Computed values

| crystal | space group | case | method | remark | result | measured |
|---|---|---|---|---|---|---|
| ordered SrSe₀.₅Te₀.₅ | R3m, no. 160 | - | r2SCAN | without LO-TO splitting | highest phonon wavenumber at q = 0 (without LO–TO splitting) 158 cm-1 | - |
| MnIrV | P6₃/mmc, no. 194 | - | mBEEF | - | density of states N(E) averaged over approximately E_F ± 0.2 eV 1.085 states/eV per atom | - |
| Ga₂Pd₃B | Pmm2, no. 25 | - | r2SCAN | - | ρ_calc 9.356 g cm⁻³; nearest-neighbor distance averaged over all atoms 2.417 Å; length of lattice vector a 2.874 Å; length of lattice vector b 3.177 Å; cell parameter along the c axis 9.126 Å; mean first-shell distance ⟨R⟩ for the Pd site 2.617 Å | - |
| Cd2SrWO6 | C2/m | - | r2SCAN | - | calculated band gap E_g 2.37 eV | - |
| ZrSiC₂ | P3m1, no. 156 | -2.4% isotropic strain within the (0001) plane | r2SCAN | - | length of lattice vector a 3.297 Å; cell parameter along the c axis 5.530 Å; ρ_calc 4.571 g cm⁻³; nearest-neighbor distance averaged over all atoms 1.946 Å; shortest Si–neighbor distance in the first coordination shell 1.859 Å; distance from silicon to the furthest atom in its first coordination sphere 1.976 Å | - |
| wurtzite ZnO | P63mc | +2% uniaxial strain along [11-20] | PET-OMat-S (machine-learned potential) | - | directionally averaged lattice thermal conductivity κ_L at 300 K 43.77 W/mK; 300 K lattice thermal conductivity (LTC) transverse to the c axis 41.35 W/mK; c-axis component of the lattice thermal conductivity tensor at 300 K 48.60 W/mK; average lattice thermal conductivity of the isotopically pure crystal at 300 K 47.58 W/mK | unstrained ZnO (P63mc): thermal conductivity = 0.6 W/(cm K), or 60 W/(m K), thermal conductivity = 42 W/(m K) (in the basal plane, 295 K, time-domain thermoreflectance), thermal conductivity = 54 W/(m K) (single crystal, along c, 300 K) |
| PbSi₄C₅ | I-4, no. 82 | - | GFN1-xTB (tight binding) | - | calculated band gap E_g 2.24 eV | - |
| NbSeS4 | C2/c | - | r2SCAN+D3(BJ) | - | average volume per atom 22.8 Å^3/atom | - |
| SnZn₃Se₄ | I-42m, no. 121 | - | PBEsol | - | average volume per atom 25.5 Å^3/atom | - |
| GaAl4P5 | I-4m2 | - | r2SCAN | - | calculated band gap E_g 1.90 eV | - |
| Zn₃Au₂La | P6/mmm, no. 191 | - | PBEsol | - | bulk elastic modulus 104 GPa | - |
| Hf3Se2S3Te | P1 | - | HSE06+D3 | - | maximum zone-centre vibrational frequency of the computational cell 311.0 cm-1; energy of mixing ΔE_mix (reference states: Hf₃Se₅Te and Hf₃S₅Te, both in space group R3) 0.203 meV atom⁻¹ | - |
| Co₃Fe₆SiGe₂ | C2/m, no. 12 | - | PBEsol | doubtful: it relaxed to a cell whose proportions differ from the given one's by over 8% | net spin moment 1.25 μB per atom | - |
| ZnAgCu₂ | P4/mmm, no. 123 | - | LDA | - | lowest Γ-point phonon frequency excluding acoustic modes (imaginary reported as negative) 151.0 cm-1 | - |
| ZrPtSe3Te | P3m1 | - | r2SCAN+D3(BJ) | - | average volume per atom 24.8 Å^3/atom | - |
| Tl₂MgSiSe₄ | I-42m, no. 121 | - | PBEsol | - | direction-averaged hole mass m_h (harmonic mean) 0.506 m_e; Voigt–Reuss–Hill shear modulus 13.14 GPa; E_Hill 34.58 GPa; elastic stiffness c11 47.64 GPa; elastic stiffness c12 19.42 GPa | - |
| elemental manganese (Mn) | R-3m, no. 166 | pressure: 5 GPa | r2SCAN | - | lowest Γ-point phonon frequency excluding acoustic modes (imaginary reported as negative) 119.3 cm-1 | - |
| NiCoO2 | R-3m | - | LDA | - | density of states N(E) averaged over approximately E_F ± 0.2 eV 0.596 states/eV per atom; avg. Fermi velocity v_F 2.016 10⁵ m/s | - |
| KAsTe2 | R3m | - | PET-MAD-S 1.6+D3(BJ) (machine-learned potential) | - | average volume per atom 31.5 Å^3/atom | - |
| β-cristobalite silicon(IV) oxide | I-42d, no. 122 | uniaxial strain ε = +3% along [100] | mBEEF | - | average volume per atom 15.8 Å^3/atom | unstrained SiO2 (P3121): volume = 12.56 Å³/atom (diffraction) |
| CaAgAsO₄ | I-4, no. 82 | - | MACE-MPA-0 (machine-learned potential) | - | Voigt–Reuss–Hill shear modulus 13.19 GPa; E_Hill 35.66 GPa; elastic stiffness c11 53.88 GPa; elastic stiffness c12 34.91 GPa; elastic stiffness c13 28.43 GPa; elastic stiffness c33 69.77 GPa | - |
| RbB₃S₅ | P1, no. 1 | - | PBEsol | - | Voigt–Reuss–Hill shear modulus 10.76 GPa; E_Hill 27.82 GPa; Poisson's ratio (Hill) 0.293; polycrystalline longitudinal elastic wave velocity v_l 3.928 km s⁻¹; S-wave velocity of the polycrystalline material 2.126 km s⁻¹ | - |
| AlSc₂YN₄ | Cmmm, no. 65 | +3.6% isotropic strain within the (010) plane | PET-OMat-S (machine-learned potential) | - | average volume per atom 12.0 Å^3/atom | - |
| Ga₂La₃ | I4/mmm, no. 139 | - | r2SCAN | - | lowest Γ-point phonon frequency excluding acoustic modes (imaginary reported as negative) 37.74 cm-1 | - |